Simulation summary

## GaNi2Y2 in Immm, No. 71
DFT-PBEsol results
remark: without LO-TO splitting
ω_max(Γ): 217 cm-1

## SnGeSi4 in I-4m2, No. 119, shear strain of +1.2% between the [110] and [001] directions
DFT-PBEsol results
remark: without LO-TO splitting
ω_max(Γ): 462 cm-1

## Ti3N4 in R-3m, on the lattice of Hf3N4
DFT (r2SCAN) results
remark: without LO-TO splitting
ω_max(Γ): 565 cm-1

## HgS in R3m, No. 160
PET-MAD-S 1.6 (machine-learned potential) results
remark: without LO-TO splitting
ω_max(Γ): 264 cm-1
expt.: HgS (cinnabar, P3121): highest zone-centre phonon = 347.6 cm⁻¹ (powder, Raman spectroscopy)

## L12 PdNi3
DFT-PBEsol results
remark: without LO-TO splitting
ω_max(Γ): 277 cm-1

## SiC in Cmmm, No. 65, under biaxial strain of +0.8% in the (001) plane
rev-vdW-DF2 results
remark: without LO-TO splitting
ω_max(Γ): 1399 cm-1
expt.: unstrained SiC (3-layer polytype, F-43m): highest zone-centre phonon = 795 cm⁻¹ (Raman)

## HfSnGe2 in P3m1, No. 156
PET-OMat-S (machine-learned potential) results
remark: without LO-TO splitting
ω_max(Γ): 220 cm-1

## Y2LaInO in P4/mmm
DFT-PBEsol results
remark: without LO-TO splitting
ω_max(Γ): 390 cm-1

## AlTlBeSe4 in I-4, No. 82
DFT-PBEsol results
remark: without LO-TO splitting
ω_max(Γ): 487 cm-1

## Ti2ZrLuP2 in I4mm, No. 107, under biaxial strain of -0.75% in the (001) plane
DFT (r2SCAN) results
remark: without LO-TO splitting
ω_max(Γ): 364 cm-1

## InCu in P63/mmc, No. 194
hybrid DFT (HSE06) results
remark: without LO-TO splitting
ω_max(Γ): 225 cm-1

## ZnAgPd2 in P4/mmm, No. 123
DFT-PBEsol results
remark: without LO-TO splitting
ω_max(Γ): 222 cm-1

## K4H2ClBr in P2/m, No. 10, under an applied pressure of 2 GPa
DFT-PBEsol results
remark: without LO-TO splitting
ω_max(Γ): 691 cm-1

## Mg4Hg2SeTe5 in P3m1, No. 156, uniaxially strained by +1.6% along [11-20], zero transverse strain
DFT (r2SCAN) results
remark: without LO-TO splitting
ω_max(Γ): 294 cm-1

## HfIn2Tl in I-4m2
DFT (r2SCAN) results
remark: without LO-TO splitting
ω_max(Γ): 149 cm-1

## Ni10CoMn in C2/m, No. 12
MACE-MPA-0 (machine-learned potential) results
remark: without LO-TO splitting
ω_max(Γ): 277 cm-1

## ilmenite-type NaNbO3 in R-3, +1% biaxial strain in the (0001) plane
DFT (r2SCAN) results
remark: without LO-TO splitting
ω_max(Γ): 785 cm-1

## Al2BP3 in I-4m2, No. 119, shear strain of +4.5% between the [001] and [110] directions
DFT-PBEsol results
remark: without LO-TO splitting
ω_max(Γ): 643 cm-1

## Au2Pt3 in R-3m, No. 166
EAM (force field) results
remark: without LO-TO splitting
ω_max(Γ): 151 cm-1

## CsBH4 in F-43m
DFT-PBEsol results
remark: without LO-TO splitting
ω_max(Γ): 2321 cm-1
expt.: CsBH4 (Fm-3m): highest zone-centre phonon = 2287 cm⁻¹ (powder, 295 K, Raman)

## Zn2Sn2As3Sb in C2
DFT (r2SCAN) results
remark: without LO-TO splitting
ω_max(Γ): 231 cm-1

## HfSiCSn in P3m1, on the lattice of GeSiCSn
HISS results
remark: without LO-TO splitting
ω_max(Γ): 669 cm-1

## Ag3Si2 in R-3m, on the lattice of Cu3Si2
SevenNet-l3i5 (machine-learned potential) results
remark: without LO-TO splitting
ω_max(Γ): 411 cm-1

## ThK2Br6 in P-31m, No. 162, -1% uniaxial deformation along [11-20]
PET-OMat-S+D3(BJ) (machine-learned potential) results
remark: without LO-TO splitting
ω_max(Γ): 176 cm-1

## Rb2NaCdF6 in Fm-3m
PET-MAD-S 1.6 (machine-learned potential) results
remark: without LO-TO splitting
ω_max(Γ): 455 cm-1

## ordered Mg0.2Zn0.8S in I-4, No. 82
r2SCAN+D3(BJ)-ATM results
remark: without LO-TO splitting
ω_max(Γ): 370 cm-1

## AlP in P42/mnm, +3% biaxial strain in the (100) plane, other dimensions held
DFT (r2SCAN) results
remark: without LO-TO splitting
ω_max(Γ): 426 cm-1

## OsFrF6 in R-3m, No. 166
hybrid DFT (HSE06) results
remark: without LO-TO splitting
ω_max(Γ): 692 cm-1

## VO in R-3m
hybrid DFT (HSE06) results
remark: without LO-TO splitting
ω_max(Γ): 506 cm-1

## wolframite-type TaScO4, uniaxially strained by +2% along [100], zero transverse strain
DFT (r2SCAN) results
remark: without LO-TO splitting
ω_max(Γ): 811 cm-1

## Al4Ru5Ta in P4/mmm, No. 123
PET-OMat-S (machine-learned potential) results
remark: without LO-TO splitting
ω_max(Γ): 344 cm-1

## AlAgTa2 in I4/mmm, No. 139
hybrid DFT (HSE06) results
remark: without LO-TO splitting
ω_max(Γ): 292 cm-1